r²SCAN predicts that Hf2Ni [#12] has a mass density of 12.68 g/cm³, a decomposition energy (negative if stable) of 28 meV per atom, a cohesive energy Ec of 6.10 eV per atom and a density of states at the Fermi energy of 0.86 per eV per atom.
r2SCAN+rVV10 predicts that alpha-SrSiO3 [#15] has a cell volume per atom of 14.7 Å³ per atom. When it is measured, the volume is 14.87 Å³/atom (293 K, diffraction).
r²SCAN predicts that Sr3Rh4Ga4 [#217] has a mass density of 6.82 g/cm³, a decomposition energy (negative if stable) of 29 meV per atom, a cohesive energy Ec of 4.20 eV per atom and a density of states at the Fermi energy of 0.45 per eV per atom.
r²SCAN gives Fe3Co4Al [#123] an E_f of -0.31 eV per atom.